DFT results

Crystal  Symmetry  System  Method  Remark  Result  experimental value
Ge2SbGaTe5  P3m1  -  PET-MAD-S 1.6 (machine-learned potential)  doubtful: it includes the strain energy of another functional's geometry  formation energy per atom -0.12 eV per atom  -
Si4GeC3  P-43m  -1% uniaxial strain along [111]  MACE-MPA-0 (machine-learned potential)  -  volume 12.7 Å3/atom  -
beta-LiAlH4  -  -1% strain applied along the [001] axis  LAK  -  directionally averaged hole effective mass (harmonic mean) 4.138 mₑ; E_strained − E_unstrained 0.123 meV per atom; uniaxial normal stress (compression negative) -0.230 GPa  -
W3NbS4Se4  P3m1  -  PBEsol  doubtful  DOS within ~0.4 eV of EF 0.209 states/eV per atom  -
CoAg2Al  P3m1, No. 156  AFM, alternating (0001) planes  PBEsol  -  net magnetization 0.00 μ_B/atom  -
SrTiO3  P4mm, No. 99  with the lattice vectors of BaTiO3  r2SCAN  -  minimum optical phonon frequency ω_min at the Γ point (imaginary modes negative) -119.3 cm-1; average high-frequency dielectric constant 5.088; isotropically averaged refractive index n(λ → ∞) 2.256; refractive index difference ne − no -0.157  unstrained SrTiO3 (Pm-3m): refractive index = 2.49 (average index); unstrained SrTiO3 (perovskite, Pm-3m): electronic permittivity = 5.2; unstrained SrTiO3 (phase not stated): size of the birefringence = 0.0024 (single crystal, fully 18O-substituted, approximate low-temperature maximum, under 1.40 kV/cm along [110], rotating analyzer)
Bi3SbS3Te3  -  sheet, biaxially strained in plane by -1%  HSE06@PBE  -  theoretical bandgap 1.38 eV  -
Cd6As3P  R-3m, No. 166  -  LDA  -  volume 24.4 Å3/atom  -
TiSiO4  R-3m, No. 166  -  PBE  -  a 5.463 Å; cell length c 28.67 Å; mass density 1.882 g/cm³; mean NN distance 1.698 Å; shortest bond length from Ti to its first coordination sphere 1.779 Å; longest Ti bond length in the first coordination shell 1.831 Å  -
Li3CrGe2  C2/c  -  PBE  -  largest on-site spin moment 3.280 μB  -
RbMg4ScAs4  P2/m  -  PBE  -  directionally averaged hole effective mass (harmonic mean) 0.207 mₑ  -
Hf3SiO8  Amm2  -  LDA  -  electron effective mass 0.80 mₑ  -
Mo4S3Se2Te3  Pm, No. 6  -  PBE+D3(BJ)  -  electron effective mass 0.55 mₑ  -
Mg3Y2As4  P-43m, No. 215  +1.5% biaxial (001) strain at constant perpendicular cell length  mBJ  -  electron effective mass 0.53 mₑ  -
TiBi2AlO6  R3, No. 146  under +0.75% shear between [11-20] and [0001]  PBEsol  -  mean NN distance 2.005 Å; shortest bond length from Bi to its first coordination sphere 2.352 Å; longest Bi bond length in the first coordination shell 2.501 Å  -
FeCoO2  P3m1, No. 156  -  r2SCAN  -  DOS within ~0.4 eV of EF 0.737 states/eV per atom; spin polarisation in the vicinity of the Fermi level -97.85 %; largest on-site spin moment 3.802 μB  -
L11 PtCu  R-3m, No. 166  -  SevenNet-0 (machine-learned potential)  -  volume 14.0 Å3/atom  -
LiGaS2  P3m1, No. 156  -  PBEsol  -  mass density 2.916 g/cm³; a 3.793 Å; cell length c 6.436 Å  LiGaS2 (Pna21): density = 2.94 g/cm³ (calculated X-ray density)
Ta3NbO10  Pm, No. 6  -  PBE  doubtful: the differences between the cells may be largely numerical noise or rounding  electron effective mass 0.66 mₑ  -
TaMnCoAl  F-43m  +1.5% uniaxial strain along [110], other dimensions held  PBE  -  mean NN distance 2.575 Å; shortest bond length from Co to its first coordination sphere 2.574 Å; longest Co bond length in the first coordination shell 2.604 Å  -
ottemannite Sn2S3  -  under +0.75% shear between [010] and [001]  HSE06  -  theoretical bandgap 1.09 eV  unstrained Sn2S3 (Pnma): band gap = 1.1 eV (single crystal, XPS and inverse photoemission)
GdB6  Pm-3m, No. 221  -  r2SCAN  -  density of states at the Fermi energy 0.145 states/eV per atom; spin polarisation in the vicinity of the Fermi level -22.59 %; G_VRH 104.8 GPa; VRH Young's modulus 263.0 GPa; elastic stiffness coefficient c11 488.4 GPa; elastic stiffness coefficient c12 23.98 GPa  Young's modulus = 209 GPa (polycrystal, 96.7% dense), C11 = 467 GPa (single crystal, 200 K, ultrasonic), C12 = 51 GPa (single crystal, 200 K, ultrasonic)
CdPt2  Fd-3m, No. 227  -  PBE  -  minimum optical phonon frequency ω_min at the Γ point (imaginary modes negative) -52.11 cm-1  -
MoPdGe  P4/nmm, No. 129  -  PBE  -  formation energy per atom -0.10 eV per atom  -